Ge3 S1 Se3 Sn1 (Pm) by HSE06 hybrid DFT → computed lowest direct band-gap energy E<sub>dir</sub> 1.403 eV
Cu1 Ga1 S1 Se1 (Cc), under biaxial strain of +2.4% in the (100) plane by B3LYP → computed lowest direct band-gap energy E<sub>dir</sub> 1.570 eV [observed: unstrained Cu1 Ga1 S1 Se1 (I-42d): band gap = 2.08 eV (experimental value quoted from Samanta)]
β-gallia, uniaxial strain ε = +3% along [010] by DFT (PBE) → computed lowest direct band-gap energy E<sub>dir</sub> 1.850 eV [observed: unstrained Ga2O3 (β, monoclinic, C2/m): smallest direct gap = 4.76 eV]
Al3 In5 N8 (C2/m), C2/m ordering, 58% unlike pairs by HSE06@PBE → computed lowest direct band-gap energy E<sub>dir</sub> 1.599 eV
TiPBr (P-6m2), -0.75% biaxial strain in the (0001) plane by r2SCAN+rVV10 (remark: doubtful: the gap is so narrow that the bands may be crossed or inverted) → computed lowest direct band-gap energy E<sub>dir</sub> 0.280 eV
Ca1 P2 Zn2 (P-3m1), under biaxial strain of +1.5% in the (11-20) plane by GW (G0W0@PBEsol) → computed lowest direct band-gap energy E<sub>dir</sub> 1.689 eV
In1 N7 Sc6 (R-3m), under biaxial strain of +3% in the (0001) plane by DFT (PBE) → computed lowest direct band-gap energy E<sub>dir</sub> 1.242 eV
BST50 (BaSrTi<sub>2</sub>O<sub>6</sub>) (Fm-3m), at p = 20 GPa by DFT-LDA → computed lowest direct band-gap energy E<sub>dir</sub> 1.865 eV [observed: BaSrTi2O6 (alloy, Pm-3m): smallest direct gap = 3.96 eV (film, optical transmittance)]
H4 Li4 O10 S1 Se1 (P1) by PBEsol+D3(BJ) → computed lowest direct band-gap energy E<sub>dir</sub> 4.255 eV
Cs2 N1 O6 P1 (Pm), under biaxial strain of -2% in the (100) plane by PBE0@PBE → computed lowest direct band-gap energy E<sub>dir</sub> 5.915 eV
Au2 Bi1 O4 Sc1 (P-3m1), under biaxial strain of -1.5% in the (0001) plane by HSE06 hybrid DFT → computed lowest direct band-gap energy E<sub>dir</sub> 2.678 eV
In4 S3 Se1 (Pm) by r2SCAN meta-GGA (remark: doubtful: it relaxed to a cell whose proportions differ from the given one's by over 8%) → computed lowest direct band-gap energy E<sub>dir</sub> 2.015 eV
sodium indate (NaInO<sub>2</sub>) (R-3m) by PBE0@PBE → computed lowest direct band-gap energy E<sub>dir</sub> 4.288 eV [observed: band gap = 3.9 eV (rhombohedral delafossite, powder, diffuse reflectance spectroscopy)]
Hf1 O6 Pb2 Ti1 (P4mm) by HSEsol → computed lowest direct band-gap energy E<sub>dir</sub> 3.417 eV
As3 Cl3 Cs4 (Cm), (001) in-plane biaxial strain of +2%, no out-of-plane cell relaxation by DFT (PBEsol) → computed lowest direct band-gap energy E<sub>dir</sub> 0.467 eV
Cd2 F8 Mg1 Zn1 (Immm) by DFT (PBE) → computed lowest direct band-gap energy E<sub>dir</sub> 3.616 eV
Cs1 Li1 O6 Ta2 (Fm-3m) by HSE06 hybrid DFT → computed lowest direct band-gap energy E<sub>dir</sub> 3.445 eV
Cl5 K1 Sn2 (I4/mcm), at p = 4 GPa by r2SCAN meta-GGA → computed lowest direct band-gap energy E<sub>dir</sub> 3.169 eV
baddeleyite titania, at p = 7.5 GPa by DFT (PBEsol) → computed lowest direct band-gap energy E<sub>dir</sub> 2.228 eV [observed: TiO2 (anatase, I41/amd) at ambient pressure: smallest direct gap = 3.98 eV (experiment quoted from earlier work)]
Ruddlesden-Popper Ba<sub>2</sub>ZrO<sub>4</sub> (I4/mmm) by DFT-LDA → computed lowest direct band-gap energy E<sub>dir</sub> 3.127 eV
Al3 N4 Sc1 (Pm-3m), uniaxial strain ε = +2% along [110] by DFT (PBE) → computed lowest direct band-gap energy E<sub>dir</sub> 1.984 eV
beta-NaS (P63/mmc), +1% biaxial strain in the (0001) plane by PBE+D3(BJ) → computed lowest direct band-gap energy E<sub>dir</sub> 1.307 eV
Ga1 In1 S2, 2D sheet, +3% in-plane uniaxial strain perpendicular to the shortest lattice vector by PBE0@PBE → computed lowest direct band-gap energy E<sub>dir</sub> 3.411 eV
lead dibromide (PbBr<sub>2</sub>) (Cmce), under biaxial strain of +1% in the (001) plane by GW (G0W0@PBE) → computed lowest direct band-gap energy E<sub>dir</sub> 3.768 eV [observed: unstrained PbBr2 (Pnma): optical gap = 3.97 eV (8 K, polarized reflectance)]
Ge13 Si1 (R3m), (10-10) in-plane biaxial strain of +3%, no out-of-plane cell relaxation by PBEsol0 → computed lowest direct band-gap energy E<sub>dir</sub> 0.701 eV
Ge2 O6 Sn1 (C2), under biaxial strain of -2.4% in the (001) plane by HSE06@PBE → computed lowest direct band-gap energy E<sub>dir</sub> 4.498 eV
thallium indium disulfide-III (P6<sub>3</sub>/mmc), (11-20) in-plane biaxial strain of +2%, no out-of-plane cell relaxation by B3LYP → computed lowest direct band-gap energy E<sub>dir</sub> 2.311 eV [observed: unstrained TlInS2 (monoclinic layered, C2/c): smallest direct gap = 2.28 eV (300 K, optical measurements)]
Cd4 Se1 Te3 (Pmm2), under biaxial strain of -4.5% in the (100) plane by WC → computed lowest direct band-gap energy E<sub>dir</sub> 0.331 eV
Al1 As2 I2 Nb1, 2D sheet by HSE06@PBE → computed lowest direct band-gap energy E<sub>dir</sub> 1.381 eV
S4 Sn1 Zr1 (P3m1), shear strain of +4.5% between the [1-100] and [0001] directions by HSE06@PBE → computed lowest direct band-gap energy E<sub>dir</sub> 2.490 eV
ScBi2GaO6 (R-3) by HSE06 hybrid DFT → computed lowest direct band-gap energy E<sub>dir</sub> 4.018 eV
fluorite-type SiO2 (Fm-3m) by PBE0@PBE → computed lowest direct band-gap energy E<sub>dir</sub> 4.388 eV [observed: SiO2 (P42/mnm): optical gap = 8.75 eV (single crystal, 290 K, optical absorption threshold)]